First-principles data

When the (10-10) surface of WZ indium(III) phosphide (7.3 Å thick) is calculated with DFT (PBE), the calculated minimum vertical band gap is 1.171 eV. Measurements on InP (P63mc) find a band gap of 1.42 eV (nanostructure, 300 K, photoluminescence). We ran PET-MAD-S 1.6+D3(BJ) (machine-learned potential) on the (010) surface of AIS (AgInS2) (Pna2_1) (12.3 Å thick) and found that its surface energy γ is 0.53 J/m^2. We ran DFT (PBE) on a sheet of HfSSe (biaxially strained in-plane by +2.4%) (remark: doubtful) and found that its conduction band minimum below the vacuum level is 4.94 eV. We ran PBE+D3(BJ) on a sheet of ordered Sb2Se0.5Te2.5 (Cm) (number of layers: 1) (remark: doubtful) and found that its conduction band minimum below the vacuum level is 4.37 eV. When the (11-20) surface of GaAlN2 (P3m1) (4.8 Å film) is calculated with DFT (PBEsol), the conduction band minimum below the vacuum level is 3.97 eV. We ran DFT (PBEsol) on the point defect V(S)[0] in CaFeOS (P6_3mc) (simulation box of 32 atoms) (remark: not the ground state) and found that its mean outward displacement of first-shell atoms from the defect site is -0.593 Å and its largest host-atom relaxation distance is 0.650 Å. We ran DFT (PBE) on the (110) surface of B1 strontium sulphide (12.7 Å thick) and found that its surface energy γ is 0.81 J/m^2. When a sheet of ordered InSe0.5S0.5 (C2/m) (2 ML) is calculated with PBE+D3(BJ), the cleavage energy E_cl is 0.54 J/m^2. We ran DFT (PBEsol) on the point defect V(Li)[0] in BiHg2Li (Fm-3m) (simulation box of 32 atoms) and found that its mean outward displacement of first-shell atoms from the defect site is -0.025 Å and its largest host-atom relaxation distance is 0.025 Å. When In5N6Sc (R3) is calculated with DFT (r2SCAN), the lattice parameter along the a axis is 6.138 Å and the c-axis length is 17.04 Å. When TiSi3C4 (P3m1) is calculated with hybrid DFT (HSE06), the calculated minimum vertical band gap is 1.796 eV. We ran DFT (PBE) on As2STe2 (C2/m) and found that its lattice parameter along the a axis is 14.79 Å, its b lattice parameter is 3.902 Å, its c-axis length is 10.12 Å, its mass density is 4.987 g/cm^3, its average distance from each atom to its closest neighbor is 2.623 Å and its conventional unit-cell parameter β is 95.00 °. We ran GFN1-xTB (tight binding) on Al5SbPAs3 (Cm) and found that its bulk modulus K is 69 GPa. We ran DFT (r2SCAN) on the (11-20) surface of In2Ga2PAs3 (R3m) (10.2 Å film) and found that its valence band maximum below the vacuum level is 5.16 eV. When the point defect Cr(Fe) in FeMnNi (P3m1) (11.1% Cr substitution) is calculated with revPBE, the N(E) within ~0.4 eV of E_F is 1.351 states/eV per atom. We ran DFT (r2SCAN) on the (11-20) surface of ordered Ga0.5Al0.5Bi (P3m1) (6.7 Å thick) and found that its calculated E_gap is 0.44 eV. We ran PBE+D3(BJ) on the point defect Sb(Pt) in PtSe4Ti (P-3m1) (substitution level 1/6) and found that its substitution energy is 0.87 eV. We ran PET-OMat-S (machine-learned potential) on the point defect Ga(Si) in orthorhombic nickel monosilicide (Pnma) (substitution level 1/16) and found that its substitution energy is 0.24 eV. We ran PET-MAD-S 1.6+D3(BJ) (machine-learned potential) on ordered CdSe0.8Te0.2 (F222) and found that its V/N is 29.5 Å³/atom. We ran HSE03 on the point defect F(O) (site 2 of 4) in ordered Ba0.5Sr0.5TiO3 (Amm2) (8.33% F substitution) and found that its calculated largest E_g near the Fermi energy is 2.950 eV and its calculated gap between the highest occupied and lowest unoccupied levels is 0.000 eV. In the lab, Ba0.5Sr0.5TiO3 (alloy, Pm-3m) shows an optical gap of 3.96 eV (film). We ran DFT (PBEsol) on ordered Zn0.25Cd0.75P2 (C222) and found that its average electron effective mass is 0.29 m₀. We ran DFT (PBEsol) on the point defect Mg(Al) (site 1 of 2) in ordered In0.25Ga0.25Al0.5N (Cm) (25% Mg substitution) (remark: doubtful: the moment doesn't fit the electron count, so bands are partly filled on this k-mesh) and found that its M_tot per cell is 0.849 μB and its largest on-site spin moment is 0.119 μB. We ran DFT (PBEsol) on the (100) surface of tetragonal hafnium dioxide (3.6 Å thick) and found that its calculated E_gap is 3.93 eV. Experiment gives bulk HfO2 (phase not stated) a band gap of 5.8 eV (approximate). When chalcopyrite copper gallium disulfide is calculated with WC (remark: doubtful: it includes the strain energy of another functional's geometry), the heat of formation is -0.61 eV per atom.